Calculated properties

Compound, Space group, System, Functional, Volume per atom [Å³ per atom], measured
Hf2Zr2C3N, #166, "(0001) biaxial strain, ε = -0.5%", PBEsol, 12, -
Rb5NaSe3, #189, -, PBE, 43, -
ordered Mg0.5Zn0.5O, #156, -, PBEsol+U, 12, -
ordered Sc0.75Al0.25N, #166, -, PBEsol, 10, -
TiNbGe2Si2, #5, -, PBEsol, 15, -
fcc copper, -, at a pressure of 8 GPa, PBE+D3(BJ), 11, Cu (Fm-3m) at ambient pressure: volume 11.81 Å³/atom (diffraction)
NbMn2Al, #225, -, SevenNet-l3i5 (machine-learned potential), 14, -
Re2WTaTe8, #6, -, optB88-vdW, 27, -